First-principles data

AlGaN2(100) (Pmn21, #31), film thickness 6.3 Å
functional: HSE06@PBE
calculated band gap: 3.60 eV

Cu3Au-type MnPt3(111), film thickness 9.1 Å
functional: RPBE
calculated band gap: 0.00 eV

HfSSe (P3m1), sheet, 1 layer
functional: HSE06@PBE
calculated band gap: 1.56 eV

body-centered cubic Sr(311), film thickness 9.4 Å
functional: PBEsol
calculated band gap: 0.00 eV
measured: bulk Sr (Fm-3m): band gap = 0 eV (a metal, no gap)

SSb2SeTe (P21/m, #11), 2D sheet, thickness of 2 layers
functional: LDA
calculated band gap: 0.25 eV

HfSTe (P3m1, #156), 2D sheet, thickness of 2 layers
functional: optB86b-vdW
calculated band gap: 0.00 eV

GaSn(10-10) (P63/mmc, #194), film thickness 3.8 Å
functional: LDA
calculated band gap: 0.00 eV

Ga3In3Se5Te (Cm, #8)
functional: r²SCAN+rVV10
calculated band gap: 0.95 eV

rutile SnO2 (P42/mnm), (100) surface, 7.1 Å film
functional: r2SCAN
calculated band gap: 2.12 eV
measured: bulk SnO2 (rutile, P42/mnm): band gap = 3.7 eV (0 K)

Te2Ti (C2/m, #12)
functional: r²SCAN+rVV10
calculated band gap: 0.00 eV
measured: Te2Ti (P-3m1): band gap = 0 eV (metallic, no gap)

m-HfO2
functional: HSE06+D3(BJ)
calculated band gap: 5.65 eV
measured: band gap = 5.8 eV (monoclinic)

alpha-BeCl2 (Ibam, #72)
functional: HSE06
calculated band gap: 7.90 eV

Pt2Pd3 (C2/m), (100) surface, 12.1 Å film
functional: WC
calculated band gap: 0.00 eV

Al3As2P(11-20) (P3m1, #156), film thickness 6.0 Å
functional: r2SCAN
calculated band gap: 0.65 eV

SnGeSi (Imm2), (100) surface, 4.1 Å film, hydrogen-capped
functional: PBE
calculated band gap: 1.86 eV

WMo (Cmmm), (010) surface, 9.0 Å film
functional: r²SCAN+rVV10
calculated band gap: 0.00 eV

BiAsO4 (I41/a), (001) surface, 5.9 Å film
functional: RPBE
calculated band gap: 2.57 eV

InN2Sc (C2/m, #12)
functional: mBJ
calculated band gap: 2.15 eV

CuScSe2(110) (I-42d, #122), film thickness 8.0 Å
functional: rev-vdW-DF2
calculated band gap: 0.88 eV

BaF6Sn (R-3, #148)
functional: HSEsol
calculated band gap: 7.21 eV

Ag3LiSe2 (C2/m, #12)
functional: PBE+D3
calculated band gap: 0.00 eV

AlC2Ti (R-3m, #166)
functional: LDA
calculated band gap: 0.00 eV

HfGe2Si3N8 (Cm)
functional: PBEsol
calculated band gap: 1.53 eV

Cl4Cr3InO4 (Pmm2, #25), 2D sheet, thickness of 2 layers
functional: rVV10
calculated band gap: 0.67 eV